Computed values

DFT-HSE06 gives trigonal NaRhTe2 in P-3m1 a theoretical direct band gap of 1.136 eV.

evGW0@PBEsol predicts that monoclinic MgCd2SeTe2 in Cm (P = 4 GPa) has a theoretical direct band gap of 2.186 eV.

LC-ωPBE predicts that hexagonal Be3N2 has a theoretical direct band gap of 11.48 eV. In the lab, Be3N2 (Ia-3) shows a band gap of 3.8 eV (film, ellipsometry).

DFT-r2SCAN predicts that BSi2P in I-42d (at 4 GPa) has a theoretical direct band gap of 0.492 eV.

DFT-r2SCAN gives trigonal Li2Nb2Se3S in P3m1 a theoretical direct band gap of 1.184 eV.

r2SCAN+D3(BJ) predicts that monoclinic MgZnPb2Br8 in C2/m has a theoretical direct band gap of 3.462 eV.

DFT-HSE06 predicts that orthorhombic Ga3InNAs3 in Pmm2 (remark: doubtful) has a theoretical direct band gap of 0.247 eV.

M11 gives sinoite (Si2N2O) a theoretical direct band gap of 11.42 eV.

DFT-PBEsol predicts that cubic Rb2SnH6 in Fm-3m (at the lattice parameters of K2SnH6) has a theoretical direct band gap of 1.690 eV.

HISS gives orthorhombic B2NP in Pmn2_1 a theoretical direct band gap of 2.045 eV.

DFT-PBEsol gives hexagonal KIF2 in P6_3/mmc a theoretical direct band gap of 1.591 eV.

DD-r2SCANH gives Na2Al2STeSe2 in C2 (on the lattice of Ag2Al2STeSe2) a theoretical direct band gap of 4.728 eV.

DFT-HSE06 gives monoclinic La4Si3GeO14 in Pm (at the lattice parameters of Y4Si3GeO14) a theoretical direct band gap of 6.401 eV.

revPBE0 gives trigonal ZrSn2O6 in P-31m a theoretical direct band gap of 5.819 eV.

SCAN0 predicts that orthorhombic Li2HfO3 in Cmmm has a theoretical direct band gap of 7.238 eV.

r2SCAN+D3(BJ) predicts that hexagonal LuHBr2 in P6_3/mmc has a theoretical direct band gap of 4.162 eV.